formula & symmetry & functional & volume per atom [Å^3/atom] & experiment \\
\hline
AuMgSn & P6$_3$mc & PBE & 23 & AuMgSn (F-43m): volume = 21.95 Å³/atom (diffraction) \\